According to MACE-MPA-0 (machine-learned potential), BaRhTeO6 in P312 (remark: without LO-TO splitting) has a maximum zone-center phonon frequency (no LO-TO splitting) of 602 1/cm. At the PET-OMat-S (machine-learned potential) level, CoNi4Si10 in C2/m (remark: without LO-TO splitting) shows a maximum zone-center phonon frequency (no LO-TO splitting) of 395 1/cm. At the PET-OMAD-S (machine-learned potential) level, In6N5As in P31m (remark: without LO-TO splitting) shows a maximum zone-center phonon frequency (no LO-TO splitting) of 557 1/cm. According to PET-OMAD-S (machine-learned potential), Ag2C3S3 in P-1 (remark: without LO-TO splitting) has a maximum zone-center phonon frequency (no LO-TO splitting) of 1445 1/cm. At the EAM (force field) level, Co2Ag2Cu in R3m (remark: without LO-TO splitting) shows a maximum zone-center phonon frequency (no LO-TO splitting) of 249 1/cm. According to rVV10, carbon tetrabromide phase II (remark: without LO-TO splitting) has a maximum zone-center phonon frequency (no LO-TO splitting) of 604 1/cm. According to DFT-PBEsol, CuAu-type copper indium sulfide (remark: without LO-TO splitting) has a maximum zone-center phonon frequency (no LO-TO splitting) of 304 1/cm. In experiments on CuInS2 (I-42d), the highest zone-centre phonon is 328 cm⁻¹ (infrared spectroscopy). According to DFT-PBEsol, VFeCoGe in P4mm (remark: without LO-TO splitting) has a maximum zone-center phonon frequency (no LO-TO splitting) of 317 1/cm. According to MACE-MPA-0 (machine-learned potential), NaLaIn2Cl6 in R3 (remark: without LO-TO splitting) has a maximum zone-center phonon frequency (no LO-TO splitting) of 239 1/cm. According to r²SCAN+D3(BJ), AsCl3 in R-3 (remark: without LO-TO splitting) has a maximum zone-center phonon frequency (no LO-TO splitting) of 394 1/cm. According to MACE-MPA-0+D3(BJ) (machine-learned potential), Ca2BiTaO6 in Amm2 (remark: without LO-TO splitting) has a maximum zone-center phonon frequency (no LO-TO splitting) of 854 1/cm. At the MACE-MPA-0 (machine-learned potential) level, BaLa2FeO6 in R-3 (remark: without LO-TO splitting) shows a maximum zone-center phonon frequency (no LO-TO splitting) of 455 1/cm. According to DFT-PBEsol, FeRh2Al3 in P4/mmm (remark: without LO-TO splitting) has a maximum zone-center phonon frequency (no LO-TO splitting) of 396 1/cm. According to hybrid DFT (HSE06), SrMoSe3 in Pm-3m (remark: without LO-TO splitting) has a maximum zone-center phonon frequency (no LO-TO splitting) of 226 1/cm. At the MACE-MPA-0 (machine-learned potential) level, CaLa2Ni4Ga2 in C2/m (remark: without LO-TO splitting) shows a maximum zone-center phonon frequency (no LO-TO splitting) of 239 1/cm. At the PET-MAD-S 1.6 (machine-learned potential) level, PbZnSSe in R-3m (remark: without LO-TO splitting) shows a maximum zone-center phonon frequency (no LO-TO splitting) of 237 1/cm.